DFT results

NaClF2 [P6_3/mmc, No. 194] was studied in DFT-r2SCAN, where its volume equals 17 Å³/atom.
Within DFT-r2SCAN, MgPd5In4 [P4/mmm, No. 123] is found to have a volume of 17 Å³/atom.
Cs2CrPu2S6 [C2/m] was studied in r2SCAN+rVV10, where its volume equals 29 Å³/atom.
Within DFT-r2SCAN, Hf3Ti3Ge2Si [P-62m] is found to have a volume of 17 Å³/atom.
Within DFT-r2SCAN, Li4RaP2 [R-3m, No. 166] is found to have a volume of 20 Å³/atom.
SrAgSeBr [R-3m, No. 166] was studied in r2SCAN+rVV10, where its volume equals 29 Å³/atom.
Within r2SCAN+rVV10, RbPd2Se3 [R-3m, No. 166] is found to have a volume of 26 Å³/atom.
Ca2CuIrO6 [P2_1/c, No. 14] was studied in DFT-r2SCAN, where its volume equals 11 Å³/atom.
Ti2Co4GaGe [R-3m, No. 166] was studied in DFT-r2SCAN, where its volume equals 12 Å³/atom.
HfNbSnB [P-3m1, No. 164] was studied in DFT-r2SCAN, where its volume equals 17 Å³/atom.
Tl2VIBr5 [Imm2, No. 44] was studied in r2SCAN+U+rVV10, where its volume equals 31 Å³/atom.
Co2(TeO3)Cl2 [P21/m] was studied in r2SCAN+U+rVV10, where its volume equals 16 Å³/atom.
CaAg7Zn5 [Imm2, No. 44] was studied in DFT-r2SCAN, where its volume equals 17 Å³/atom.
Within DFT-r2SCAN, TaPtSi [Pnma, No. 62] is found to have a volume of 15 Å³/atom.
Within DFT-r2SCAN, K2NbO3F [I4mm, No. 107] is found to have a volume of 15 Å³/atom.
Within r2SCAN+rVV10, BaSn4Bi2 [C2/m, No. 12] is found to have a volume of 31 Å³/atom.
ZrRhPtGa [I-4m2, No. 119] was studied in DFT-r2SCAN, where its volume equals 16 Å³/atom.
Nb2FeAl3 [P6_3/mmc, No. 194] was studied in DFT-r2SCAN, where its volume equals 15 Å³/atom.
Within DFT-r2SCAN, Li2MnS2 [Ibam, No. 72] is found to have a volume of 17 Å³/atom.
Y3CuGa3Sn2 [P-62m, No. 189] was studied in DFT-r2SCAN, where its volume equals 22 Å³/atom.
Within DFT-r2SCAN, SrCu4Ag8 [I4/mmm, No. 139] is found to have a volume of 17 Å³/atom.
Zr2Au6Al [C2/m, No. 12] was studied in DFT-r2SCAN, where its volume equals 18 Å³/atom.
Within DFT-r2SCAN, Ti3Sb [Cmcm, No. 63] is found to have a volume of 18 Å³/atom. Measurements on Ti3Sb (Pm-3n) find a volume of 17.76 Å³/atom (diffraction).
Within DFT-r2SCAN, CsSmMo2O8 [P-3m1, No. 164] is found to have a volume of 22 Å³/atom.
KCaPO4 [Pnma, No. 62] was studied in DFT-r2SCAN, where its volume equals 13 Å³/atom.
Na3PaPu2Se6 [C2/m, No. 12] was studied in r2SCAN+rVV10, where its volume equals 26 Å³/atom.
Y3Cu4Ge2Si2 [Immm, No. 71] was studied in DFT-r2SCAN, where its volume equals 17 Å³/atom.
Within DFT-r2SCAN, CaZnSi [P6_3/mmc, No. 194] is found to have a volume of 21 Å³/atom.
NpRu2RhB2 [Cmmm, No. 65] was studied in DFT-r2SCAN, where its volume equals 13 Å³/atom.
Y2Ni4Ga3Sn [P-4m2] was studied in DFT-r2SCAN, where its volume equals 17 Å³/atom.
Rb2LiYAt6 [Fm-3m, No. 225] was studied in r2SCAN+rVV10, where its volume equals 45 Å³/atom.
Within DFT-r2SCAN, YCuF6 [R-3, No. 148] is found to have a volume of 14 Å³/atom.